Calculated properties

Li2AlCrO4 (R-3m) by HSE06 hybrid DFT → calculated direct band gap 5.18 eV, calculated density 3.91 g cm⁻³
dimagnesium silicate (Mg2SiO4) (I-42d) by r2SCAN meta-GGA → calculated band-gap energy 5.34 eV; vs lab value: Mg2SiO4 (forsterite, Pnma): band gap 8.8 eV (298 K, approximate value)
CdGaAlTe4 (I-4) by r2SCAN+rVV10 → calculated density 5.33 g cm⁻³, energy above the lowest-energy combination of other phases 0 meV/atom, cohesive energy per atom 3.09 eV per atom
GdBiHfO2 (I4mm) by r2SCAN meta-GGA → enthalpy of formation -2.59 eV per atom
Th3ZrSb5 (P6_3/mcm) by r2SCAN+rVV10 → calculated density 9.48 g cm⁻³, energy above the lowest-energy combination of other phases 53 meV/atom, cohesive energy per atom 5.34 eV per atom, DOS at the Fermi level 0.88 per eV per atom
TaWC (P3m1) by r2SCAN meta-GGA → cell volume per atom 13.1 Å3/atom
CuBrCl (Cm) by r2SCAN+rVV10 → largest site-resolved magnetic moment 0.52 μ_B, magnetization 0.00 T, FM stabilisation energy against the most favourable competing order -22 meV per magnetic atom
PtGeS (Pmn2_1) by r2SCAN meta-GGA → cell volume per atom 17.7 Å3/atom
Ra2HgAs2 (Ibam) by r2SCAN+rVV10 → enthalpy of formation -0.93 eV per atom
Tl2FeAlO4 (I-4) by r2SCAN+U → cell volume per atom 15.9 Å3/atom
KTcCl4 (Cm) by r2SCAN meta-GGA → enthalpy of formation -1.38 eV per atom
HgVO3 (P-1) by r2SCAN+rVV10 → calculated density 7.09 g cm⁻³, energy above the lowest-energy combination of other phases -22 meV/atom, cohesive energy per atom 4.76 eV per atom
Ni2TeO6 (P4_2/mnm) by r2SCAN+U (remark: the magnetic order is undecided) → largest site-resolved magnetic moment 1.20 μ_B, magnetization 0.26 T, abs((N_↑ − N_↓)/(N_↑ + N_↓)) at E_F 100 %, FM stabilisation energy against the most favourable competing order 1.9 meV per magnetic atom
Cs3Au2Cl (P-3m1) by r2SCAN meta-GGA → cell volume per atom 38.0 Å3/atom
HoPt2Ge2 (P4/nmm) by GGA-PBE → cell volume per atom 18.6 Å3/atom
Li2V3O7 (P1) by r2SCAN+U → enthalpy of formation -2.45 eV per atom
NaNiTiF7 (Imma), element: Na by r2SCAN meta-GGA → binding energy averaged over all Na atoms in the crystal 5.93 eV per atom, average voltage for full Na extraction 5.93 V, (V_filled − V_empty)/V_empty for Na insertion 17.4 %, ΔE vs. competing phases (all Na extracted) 56 meV/atom, specific energy as a positive electrode material in sodium cells 605 Wh/kg
BaIn2Te4 (Cccm) by GGA-PBE → calculated band-gap energy 0.97 eV
CuZnBS3 (Cc) by HSE06 hybrid DFT → calculated direct band gap 3.52 eV
Cs5Al2F11 (P4/mmm) by r2SCAN meta-GGA → enthalpy of formation -3.36 eV per atom
AuHg (P-3m1) by r2SCAN meta-GGA → net magnetization 0.00 μB per atom
NiBe7C2 (I4/mmm) by r2SCAN meta-GGA → enthalpy of formation -0.23 eV per atom
GaMo4Se8 (F-43m) by r2SCAN meta-GGA → cell volume per atom 20.7 Å3/atom; vs lab value: volume 20.20 Å³/atom (100 K, diffraction)
CoFeVO5 (C2/c) by a study of an altermagnet's splitting in HSE06 (with r2SCAN+U's k-mesh correction) (remark: from a coarse k-mesh) → average altermagnetic splitting ⟨ΔE⟩ from HSE06 0.102 eV
NiO (Fm-3m) by a test of r2SCAN+U's magnetic order (no splitting calculated) → average altermagnetic splitting ⟨ΔE⟩ from HSE06 0.000 eV
YSc(OH)6 (R-3) by r2SCAN+rVV10 → calculated density 2.99 g cm⁻³, energy above the lowest-energy combination of other phases 20 meV/atom, cohesive energy per atom 4.94 eV per atom
cesium hexachlorobismuthate(III) (Cs3BiCl6) (P2_1/c) by r2SCAN+rVV10 → calculated density 3.60 g cm⁻³, energy above the lowest-energy combination of other phases 34 meV/atom, cohesive energy per atom 3.22 eV per atom; vs lab value: Cs3BiCl6 (C2/c): density 3.64 g/cm³ (298 K)
Na2Cr2CP2 (I4/mmm) by r2SCAN+rVV10 → bulk modulus B_0 76 GPa
RbFe(SeO4)2 (C2/m) by r2SCAN meta-GGA → calculated density 3.43 g cm⁻³, energy above the lowest-energy combination of other phases 34 meV/atom, cohesive energy per atom 3.88 eV per atom
Hf2Re3Fe (P6_3/mmc) by r2SCAN meta-GGA → energy of the FM state above the lowest magnetic order (collinear or noncollinear) 56 meV per magnetic atom
Cu3AsS4 (Pmn2_1) by HSEsol → calculated direct band gap 1.23 eV, calculated density 4.60 g cm⁻³, energy above the lowest-energy combination of other phases -38 meV/atom; vs lab value: smallest direct gap 1.44 eV (optical and photocurrent spectra), density 4.37 g/cm³ (enargite)
RbTl2IBr2 (P-3m1) by the RPA on the volume (on PBEsol's orbitals) → RPA equilibrium volume 39.91 Å3/atom